{"compound": "PdCoSi2(1 0 0) surface", "space_group": "P21, #4", "system": "4.6 Å thick film", "method": "GGA-PBE", "calculated bandgap energy [eV]": 0.00}
{"compound": "TiZr2HfS6O2", "space_group": "C2, #5", "method": "r²SCAN", "calculated bandgap energy [eV]": 0.90}
{"compound": "CuGa2", "space_group": "Fm-3m, #225", "method": "PW91", "calculated bandgap energy [eV]": 0.00}
{"compound": "Mg5Se2Te3", "space_group": "C2/m, #12", "method": "PBEsol+D3", "calculated bandgap energy [eV]": 0.82}
{"compound": "AlBi2TiO6(11-20) surface", "space_group": "R-3, #148", "system": "11.1 Å thick film", "method": "GGA-PBEsol", "calculated bandgap energy [eV]": 1.03}
{"compound": "chalcopyrite GaLiSe2(1 1 0) surface", "system": "10.4 Å thick film", "method": "HSE06@PBE", "calculated bandgap energy [eV]": 3.32, "experiment": "bulk GaLiSe2 (I-42d): band gap = 3.4 eV (powder, optical band gap)"}
{"compound": "CaSeO3", "space_group": "Pnma, #62", "method": "HSE06@PBE", "calculated bandgap energy [eV]": 5.58}
{"compound": "PbBr2", "space_group": "P-3m1, #164", "system": "2D form, layer number N = 1", "method": "PBE0@PBE", "calculated bandgap energy [eV]": 4.42, "experiment": "bulk PbBr2 (Pnma): optical gap = 3.97 eV (8 K, polarized reflectance)"}
{"compound": "Au2La", "system": "(110)-cut slab, thickness ≈ 8 Å, In substituted for the outermost Au", "method": "GGA-PBE", "calculated bandgap energy [eV]": 0.00}
{"compound": "TiH2", "system": "(101) film, about 8 Å thick", "method": "LDA (VWN)", "calculated bandgap energy [eV]": 0.00}
{"compound": "Cu2ZnSiSe4", "space_group": "I-4", "method": "HSEsol", "calculated bandgap energy [eV]": 1.67, "experiment": "Cu2ZnSiSe4 (orthorhombic, wurtzite-derived, Pmn21): band gap = 2.2 eV"}
{"compound": "SnCdSi2O7", "space_group": "C2, #5", "method": "GW (G₀W₀@PBE)", "calculated bandgap energy [eV]": 4.62}
{"compound": "Cd4S3Te(11-20) surface", "space_group": "R-3m, #166", "system": "9.7 Å thick film", "method": "GGA-PBEsol", "calculated bandgap energy [eV]": 0.00}
{"compound": "zinc blende SiGe", "method": "GW (G₀W₀@PBE)", "calculated bandgap energy [eV]": 0.95, "experiment": "Si0.5Ge0.5 (alloy, amorphous): optical gap = 1.43 eV (film, hydrogenated a-Si,Ge:H, about 50 at.% Ge, magnetron sputtered, Tauc plot)"}
{"compound": "C(10-11) surface", "space_group": "R-3, #148", "system": "d_slab = 7.1 Å, hydrogen termination", "method": "non-SCC DFTB+LJ (tight binding)", "calculated bandgap energy [eV]": 6.77, "experiment": "bulk C (diamond, Fd-3m): band gap = 5.5 eV (298 K)"}
{"compound": "Si2CSn", "space_group": "R3m, #160", "method": "HSE06+D3(BJ)-ATM", "calculated bandgap energy [eV]": 0.29}
{"compound": "TiZrHf2O8", "space_group": "P-42m, #111", "method": "HSE", "calculated bandgap energy [eV]": 5.09}
{"compound": "GeBiSbTe4", "space_group": "R3m, #160", "system": "2D form, layer number N = 1", "method": "rVV10", "calculated bandgap energy [eV]": 0.31, "experiment": "bulk GeBiSbTe4 (trigonal, R-3m): band gap = 0.2 eV"}
{"compound": "Cu2Co(0 0 1) surface", "space_group": "I4/mmm, #139", "system": "11.0 Å thick film", "method": "DFT-LDA", "calculated bandgap energy [eV]": 0.00}
{"compound": "NiFeC2O6", "space_group": "R-3, #148", "method": "r²SCAN", "calculated bandgap energy [eV]": 0.00}
{"compound": "SnGeSb2Te5(0 1 0) surface", "space_group": "Cm, #8", "system": "12.4 Å thick film", "method": "HSE", "calculated bandgap energy [eV]": 0.88}
{"compound": "Ga3As2Sb(1 0 0) surface", "space_group": "Imm2, #44", "system": "4.1 Å thick film", "method": "GGA-PBE", "calculated bandgap energy [eV]": 1.42}
{"compound": "SnPbSSe", "space_group": "R3m, #160", "method": "HSE06@PBE", "calculated bandgap energy [eV]": 0.15}
{"compound": "Ir3Pt", "space_group": "Pmmn", "method": "GGA-PBEsol", "calculated bandgap energy [eV]": 0.00}